Simulation summary

According to PET-OMAD-S (machine-learned potential), CdHgS2 (space group P3m1) (remark: without LO-TO splitting) has a top optical phonon of 290 cm-1.

At the DFT-PBEsol level, MgTe4Zn3 (space group P63mc) (constrained to the Zn3CdTe4 lattice) shows a mean distance to the nearest neighbour of 2.652 Å and a mean distance from the Mg site to its 4 nearest neighbours of 2.771 Å.

According to DFT-r2SCAN, O4TiW (space group Pmn21) has a longest distance from O to its first shell of neighbours of 2.073 Å.

At the SevenNet-l3i5 (machine-learned potential) level, CdSnTe2 (space group Cmmm) (shear strain of +4.5% between the [010] and [001] directions) shows an energy relative to the unstrained cell of 2.682 meV/atom and a shear stress of 0.618 GPa.

According to DFT-PBEsol, rock-salt RbCl (space group Fm-3m) (remark: without LO-TO splitting) has a top optical phonon of 113 cm-1. As measured, RbCl (Fm-3m) has a highest zone-centre phonon of 118 cm⁻¹ (film, far-infrared transmission).

According to DFT-PBE, Cl3K2Na (space group P-3m1) (P-3m1 ordering, 17% unlike pairs) has an energy of formation of -1.9 eV/atom.

At the EAM (force field) level, B2 nickel monoaluminide ((110) in-plane biaxial strain of +0.8%) shows a lowest optical phonon at the zone centre (negative if imaginary) of 309.2 cm⁻¹.

At the PBEsol+D3(BJ) level, a sheet of BiSSbTe2 shows a theoretical smallest direct gap of 0.946 eV.

According to PET-OMat-S (machine-learned potential), Al5GaP3Sb3 (space group Cm) (-1% uniaxial strain parallel to [010]) has a volume of 25 Å³/atom.

According to r²SCAN+rVV10, Si5Sn2 (space group R3m) (constrained to the Ge2Si5 lattice) has a density of states within about 0.4 eV of the Fermi level of 0.146 states/eV per atom.

At the MACE-MPA-0 (machine-learned potential) level, BeHgS2 (space group R3m) shows an energy of formation of -0.4 eV/atom.

According to DFT-PBE, Na2O4TaZn (space group P-6m2) has a volume of 14 Å³/atom.

According to PBE+D3(BJ), hexagonal cadmium(II) selenide has a lowest optical phonon at the zone centre (negative if imaginary) of 30.15 cm⁻¹.

According to DFT-PBE, Cd4Hg2SSe5 (space group P3m1) ((11-20) in-plane biaxial strain of +1.6%) has a lattice constant a of 4.396 Å, a lattice constant c of 21.74 Å, a density of 5.929 g/cm³, a mean distance to the nearest neighbour of 2.673 Å, a shortest distance from Cd to its first shell of neighbours of 2.625 Å and a longest distance from Cd to its first shell of neighbours of 2.713 Å.

According to DFT (LDA), AlTaCo6 (space group P4/mmm) has a net moment of 0.2 μB/atom.

At the PET-MAD-S 1.6 (machine-learned potential) level, Al5W (space group P6322) (-0.8% uniaxial strain parallel to [0001]) shows a volume of 15 Å³/atom.

At the DFT-PBEsol level, Cu3NbS2Te2 (space group Cmm2) shows a lattice constant a of 7.834 Å, a lattice constant b of 7.995 Å, a lattice constant c of 5.533 Å, a density of 5.778 g/cm³ and a mean distance to the nearest neighbour of 2.333 Å.

At the GFN1-xTB (tight binding) level, diamond-cubic Ge (space group Fd-3m) shows a volume of 24 Å³/atom. Experiment gives Ge (Fd-3m) a volume of 22.64 Å³/atom (298 K, diffraction).

At the DFT (LDA) level, β-germanium monotelluride shows a Poisson's ratio (Hill average) of 0.177, a longitudinal speed of sound in a polycrystal of 4.352 km/s, a transverse speed of sound in a polycrystal of 2.725 km/s and an elastic Debye temperature of 304.8 K. When GeTe (R3m) is measured, the longitudinal speed of sound is 3.3 km/s (polycrystal, resonant ultrasound spectroscopy), the transverse speed of sound is 1.74 km/s (polycrystal, 300 K, resonant ultrasound) and the Debye temperature is 166 K (calorimetric, low-temperature limit). When GeTe (rhombohedral, R3m) is measured, the Poisson's ratio is 0.25 (ceramic, 300 K, derived from ultrasonic sound velocities).

According to revPBE, MgO2Zn (space group Cm) (Cm ordering, 56% unlike pairs) has a theoretical band gap of 2.0 eV. Experimentally, MgO2Zn (alloy, P63mc) has a band gap of 4.5 eV (film).

According to DFT-PBE, ClCuINa (space group R3m) (pressure: 2 GPa) has a theoretical smallest direct gap of 1.615 eV.

According to DFT-PBE, Mg3O7Zr2 (space group I4/mmm) has a mean electron mass of 0.33 m_e.

At the DFT-PBE level, Cl2P2PtZr (space group P2/m) shows a volume of 21 Å³/atom.

At the PBE+D3(BJ) level, NbMo3S8 (space group Pmm2) (-1.2% biaxial strain in the (010) plane) shows a density of states within about 0.4 eV of the Fermi level of 0.246 states/eV per atom, an energy relative to the unstrained cell of 4.603 meV/atom and a mean in-plane stress, positive in tension of -3.365 GPa.